DFT results

Crystal & Symmetry & System & Theory & Remark & Result & experiment \\
\hline
trigonal Zn₂SeS & P3m1 & 2/2 superlattice & GW (G0W0 from PBEsol) & - & calculated band gap 2.22 eV & - \\
monoclinic Pb₄TeSSe₂ & P2₁/m & 2/2 superlattice & PBEsol & doubtful: the gap is so narrow that the bands may be inverted & mean electron effective mass 0.11 m_e & - \\
tetragonal Pt₆SbAs & P4/nmm & 2/2 superlattice & PET-OMat-S (machine-learned potential) & - & volume 16.7 Å³/atom & - \\
BiSbSe₃ & - & sheet, parallel bilayer, Se-on-Sb stacking & PBE+D3(BJ) & doubtful & ionization energy 5.36 eV & - \\
orthorhombic La₆LuSc & Pmm2 & 3/3 superlattice & r2SCAN & - & formation energy 0.05 eV/atom & - \\
MoWGe2Si2 & Aem2 & 2 + 2 superlattice & LDA & - & volume 14.0 Å³/atom & - \\
wurtzite aluminum phosphide & P6₃mc & - & HSE06 & - & calculated band gap 2.75 eV & AlP (F-43m): band gap 2.45 eV (300 K, indirect absorption edge) \\
MnBi2Te4 & - & sheet, two layers, turned 180°, Te over Bi & PBE+D3(BJ) & doubtful & electron affinity 4.14 eV & - \\
hexagonal WMoSe₂S₂ & P6̄m2 & 2/2 superlattice & optB86b-vdW & - & mean electron effective mass 0.64 m_e & - \\
tetragonal Ru₂ZnGe & P4/mmm & - & optB88-vdW & - & formation energy 0.01 eV/atom & - \\
tetragonal MgLaScO₄ & I4mm & 1/1 superlattice & PBEsol & doubtful & hole mass (harmonic mean over directions) 3.419 m_e & - \\
monoclinic TiVGe₂Si₂ & P2 & 2/2 superlattice & PBE & - & mean distance from Ti to its 10 nearest neighbours 2.707 Å; mean distance from V to its 10 nearest neighbours 2.689 Å & - \\
argutite (germanium dioxide) & - & - & rigid-ion Morse (force field) & - & volume 9.4 Å³/atom & volume 9.22 Å³/atom (diffraction) \\
titanium diselenide & - & sheet, two monolayers stacked with a 180° twist, selenium above selenium & HSE06 & - & calculated smallest direct gap 1.670 eV & - \\
ScSbTe₃ & - & sheet, bilayer, one layer rotated by 180°, Te over deeper-lying Te & r²SCAN+D3(BJ) & - & binding energy of the two layers 0.289 J/m² & - \\
molybdenum disulfide & - & sheet, two monolayers in the same orientation, sulfur above sulfur & LDA & - & ionization energy 5.98 eV & - \\
cubic potassium hexachlorotellurate & Fm3̄m & - & LDA & doubtful & hole mass (harmonic mean over directions) 1.366 m_e & - \\
clausthalite (lead selenide) & - & - & PBE & - & volume 30.1 Å³/atom & volume 28.71 Å³/atom (diffraction) \\
Mg2Cu2SnSb & Pmn21 & 2 + 2 superlattice & PBEsol & - & formation energy -0.25 eV/atom & - \\
rhombohedral FeCoPtNi & R3m & - & PBE & - & lattice constant a 2.641 Å; lattice constant c 25.16 Å; density 12.08 g/cm³; mean distance to the nearest neighbour 2.524 Å; mean distance from Pt to its 12 nearest neighbours 2.667 Å & - \\
Pt₂STe & - & sheet & RPBE & doubtful & work function 4.39 eV & - \\
bismuth sulfide & - & sheet, parallel bilayer, S-on-Bi stacking & rev-vdW-DF2 & - & electron affinity 5.50 eV & - \\
CsCl-type CsBr & Pm-3m & - & r2SCAN & - & lattice constant a 4.324 Å; density 4.372 g/cm³; mean distance to the nearest neighbour 3.744 Å; mean distance from Cs to its 8 nearest neighbours 3.744 Å & a = 4.295 Å (CsCl type, powder, 301 K, X-ray diffraction), density 4.4353 g/cm³ (single crystal, 295 K) \\
tungsten disulfide & - & sheet & PBE+D3(BJ) & - & electron affinity 3.73 eV & - \\
cubic perovskite cesium cadmium bromide & Pm3̄m & - & r2SCAN & - & density 4.724 g/cm³; mean distance to the nearest neighbour 3.002 Å; lattice constant a 5.545 Å; mean distance from Br to its 2 nearest neighbours 2.773 Å & a = 5.33 Å (diffraction); CsCdBr3 (hexagonal, P63/mmc): density 4.77 g/cm³ \\
hexagonal ZrTi & P6̄m2 & 3/3 superlattice & PET-MAD-S 1.6 (machine-learned potential) & - & volume 20.5 Å³/atom & - \\
SnSSe & - & sheet & HSEsol & doubtful & electron affinity 5.27 eV & - \\
orthorhombic HfTiSi₂ & Cmmm & - & PET-MAD-S 1.6 (machine-learned potential) & - & formation energy -0.46 eV/atom & - \\
hexagonal WMoSe₄ & P6̄m2 & - & LDA & - & formation energy -0.67 eV/atom & - \\
TaNbN2 & Imm2 & 3 + 3 superlattice & PBE & - & volume 10.9 Å³/atom & - \\
CsAuTe & Pmma & - & PBEsol & doubtful & hole mass (harmonic mean over directions) 0.598 m_e & - \\
MoTe2 & - & sheet, two layers, turned 180°, Te over Te & rev-vdW-DF2 & - & lattice constant a 3.539 Å; mean distance to the nearest neighbour 2.731 Å; height between the outermost atoms 11.42 Å; spacing of the two layers' centres 7.798 Å & - \\